Calculated properties

TlVW$_{2}$O$_{8}$ (P$\bar{3}$m1) by r2SCAN+U → average volume per atom 17.4 Å3/atom
SnAs$_{2}$Se$_{4}$ (Cmcm) by r2SCAN → average volume per atom 24.7 Å3/atom
Ag$_{3}$Bi$_{3}$InS$_{8}$ (R$\bar{3}$m) by r2SCAN → average volume per atom 22.7 Å3/atom
BaGeF6 (Fm-3m) by r2SCAN → average volume per atom 21.1 Å3/atom; vs observed: BaGeF6 (R-3m): volume 13.63 Å³/atom (diffraction)
C$_{9}$H$_{9}$BN$_{6}$O$_{3}$ (P6$_{3}$/m) by r2SCAN+rVV10 → average volume per atom 9.5 Å3/atom
monoclinic Sr₂CoWO₆ (C2/m, no. 12) by r2SCAN+U → average volume per atom 12.5 Å3/atom; vs observed: Sr2CoWO6 (P21/c): volume 12.39 Å³/atom (diffraction)
CuAu$_{6}$ (P4/mmm) by r2SCAN → average volume per atom 18.1 Å3/atom
C$_{6}$H$_{12}$N$_{2}$O$_{4}$Pd (P$\bar{1}$) by r2SCAN+rVV10 → average volume per atom 8.3 Å3/atom; vs observed: volume 8.60 Å³/atom (123 K, diffraction)
PdAgAu$_{6}$ (P4/mmm) by r2SCAN → average volume per atom 17.1 Å3/atom
Hf$_{4}$ZnC$_{2}$S (P$\bar{6}$m2) by r2SCAN → average volume per atom 15.6 Å3/atom
LaSn$_{2}$ (Cmmm) by r2SCAN → average volume per atom 29.7 Å3/atom
InGeF7 (P21) by r2SCAN → average volume per atom 12.2 Å3/atom
Y$_{3}$Pd$_{2}$Au$_{3}$ (P$\bar{6}$2m) by r2SCAN → average volume per atom 21.2 Å3/atom
Rb$_{2}$Na$_{2}$GeS$_{4}$ (C2/c) by r2SCAN+rVV10 → average volume per atom 27.4 Å3/atom
MnCoAl$_{5}$ (P4/mmm) by r2SCAN → average volume per atom 14.7 Å3/atom
Cs$_{3}$U$_{2}$NpS$_{9}$ (P$\bar{3}$m1) by r2SCAN+rVV10 → average volume per atom 28.5 Å3/atom
Ti3Te (Pm-3n) by r2SCAN → average volume per atom 17.5 Å3/atom
Rb$_{3}$AmP$_{2}$S$_{8}$ (P2$_{1}$) by r2SCAN+rVV10 → average volume per atom 26.4 Å3/atom
Gd$_{2}$Nb$_{3}$Ge$_{4}$ (Pnma) by r2SCAN → average volume per atom 19.1 Å3/atom
Sr$_{3}$In$_{4}$ (Immm) by r2SCAN → average volume per atom 33.5 Å3/atom
YPdSb$_{2}$ (P4/nmm) by r2SCAN → average volume per atom 23.5 Å3/atom
HfGa (I4$_{1}$/amd) by r2SCAN → average volume per atom 18.4 Å3/atom; vs observed: HfGa (Pbcm): volume 18.35 Å³/atom (diffraction)
C$_{10}$H$_{12}$ClF$_{6}$N$_{4}$OPPtS (P$\bar{1}$) by r2SCAN+rVV10 → average volume per atom 10.9 Å3/atom
Sc$_{3}$V$_{2}$Si$_{3}$ (P6$_{3}$/mcm) by r2SCAN → average volume per atom 16.6 Å3/atom